Compound	Space group	System	expt.	Theory	Remark	Result
B2 CoAl	Pm-3m	V substituting for Al, 1 in 16	-	r2SCAN meta-GGA	-	a 2.826 Å; average bond length at the dopant site (8 nearest neighbors) 2.418 Å; ΔV_atom/V_atom 0.283 %
Sc3Te2S2	P-1	P substituting for S, 1 in 10	-	r2SCAN meta-GGA	-	a 3.813 Å; cell length b 6.632 Å; lattice parameter c 6.993 Å; average bond length at the dopant site (5 nearest neighbors) 2.610 Å; ΔV_atom/V_atom 0.503 %
IrRu5Ti6	Immm	hafnium incorporated on the titanium sublattice (HfTi) (next to 2 Ir and 6 Ru), 1/12 substitution	-	r2SCAN meta-GGA	-	a 4.363 Å; cell length b 6.172 Å; lattice parameter c 13.08 Å; average bond length at the dopant site (8 nearest neighbors) 2.706 Å; ΔV_atom/V_atom 1.515 %
CdNi4Sc	F-43m	-	-	r2SCAN meta-GGA	-	a 6.818 Å
KAg3ZrSe4	P-43m	S substituting for Se, 1 in 16	-	r2SCAN meta-GGA	-	a 6.470 Å; average bond length at the dopant site (5 nearest neighbors) 2.653 Å; ΔV_atom/V_atom -0.947 %
AuPd3P8	R-3	sulfur incorporated on the phosphorus sublattice (SP) (next to 1 P and 3 Pd), with 6.25% sulfur	-	r2SCAN meta-GGA	-	a 8.247 Å; lattice parameter c 10.00 Å; average bond length at the dopant site (4 nearest neighbors) 2.412 Å; ΔV_atom/V_atom 0.755 %
Ce2S3	Pnma	-	a = 7.532, b = 4.097, c = 15.728 Å (diffraction, on the paper's own axes), density 4.95 g/cm³ (α, pycnometry)	GGA-PBEsol	-	a 7.335 Å; cell length b 3.971 Å; lattice parameter c 15.14 Å; mass density 5.669 g/cm^3; mean nearest-neighbour distance 2.783 Å; closest atom–atom distance 2.772 Å
InCe3C	R-3m	-	-	GGA-PBEsol	-	a 6.942 Å; lattice parameter c 8.500 Å
AlPd2	-	(001) slab, with a thickness of about 15 Å	-	GGA-PBEsol	-	a 2.932 Å; mean nearest-neighbour distance 2.554 Å; z_max − z_min of the atomic positions 12.90 Å
CoIr	R-3m	-	-	GGA-PBEsol	-	a 2.637 Å; lattice parameter c 24.93 Å; mass density 16.66 g/cm^3; mean nearest-neighbour distance 2.502 Å; closest atom–atom distance 2.427 Å
BiZr	P4/nmm	-	-	GGA-PBEsol	-	a 3.960 Å; lattice parameter c 6.253 Å
NiPd2Co4	R3m	-	-	GGA-PBEsol	-	a 2.570 Å; lattice parameter c 43.37 Å; mass density 10.19 g/cm^3; mean nearest-neighbour distance 2.475 Å; closest atom–atom distance 2.429 Å
Sn4GaMg3	Pmmm	silicon incorporated on the gallium sublattice (SiGa), 1/4 substitution	-	r2SCAN meta-GGA	doubtful: the k-mesh, or the interpolation on it, may be too coarse	a 4.168 Å; cell length b 4.760 Å; lattice parameter c 9.349 Å; average bond length at the dopant site (12 nearest neighbors) 3.179 Å
Al2Ga5P4Sb3	Cm	-	-	r2SCAN meta-GGA	-	a 7.049 Å; cell length b 4.070 Å; lattice parameter c 23.50 Å
Al4Pt3IrSr2	C222	zinc incorporated on the platinum sublattice (ZnPt) (4-fold site), 1/9 substitution	-	r2SCAN meta-GGA	-	a 6.083 Å; cell length b 6.189 Å; lattice parameter c 10.37 Å; average bond length at the dopant site (4 nearest neighbors) 2.533 Å; ΔV_atom/V_atom 0.624 %
Ta3TiVC5	R3m	-	-	r2SCAN meta-GGA	-	a 3.108 Å; lattice parameter c 37.72 Å
Ni12CoFe3	P4/mmm	-	-	r2SCAN meta-GGA	-	a 3.500 Å; lattice parameter c 14.10 Å
ordered Sn0.25Ge0.75	R3m	-	-	r2SCAN meta-GGA	-	a 4.179 Å; lattice parameter c 20.50 Å
RuWTaTi	P4mm	hafnium incorporated on the titanium sublattice (HfTi), 1/8 substitution	-	r2SCAN meta-GGA	-	a 3.158 Å; lattice parameter c 6.372 Å; average bond length at the dopant site (8 nearest neighbors) 2.768 Å; ΔV_atom/V_atom 0.967 %
Sc4GeN3	P63/mmc	Sn substituting for Ge, 25% Sn	-	r2SCAN meta-GGA	-	a 3.219 Å; lattice parameter c 24.10 Å; average bond length at the dopant site (12 nearest neighbors) 3.148 Å; ΔV_atom/V_atom 1.400 %
kesterite Cu2ZnGeS4	I-4	Na substituting for Ge, 1 in 4	-	r2SCAN meta-GGA	-	a 5.316 Å; lattice parameter c 10.73 Å; average bond length at the dopant site (4 nearest neighbors) 2.564 Å; ΔV_atom/V_atom 2.274 %
ZnAg4Mg2Ba	R-3m	platinum incorporated on the silver sublattice (PtAg) (13-fold site), 1/16 substitution	-	r2SCAN meta-GGA	-	a 4.645 Å; lattice parameter c 28.91 Å; average bond length at the dopant site (13 nearest neighbors) 2.988 Å; ΔV_atom/V_atom -0.734 %
NaAuPbSe2	P-1	-	-	r2SCAN meta-GGA	-	a 4.897 Å; cell length b 7.325 Å; lattice parameter c 7.862 Å
GaZnHf4	P4/mcc	thallium incorporated on the gallium sublattice (TlGa), 1/4 substitution	-	r2SCAN meta-GGA	-	a 6.719 Å; lattice parameter c 5.276 Å; average bond length at the dopant site (10 nearest neighbors) 2.890 Å; ΔV_atom/V_atom 2.124 %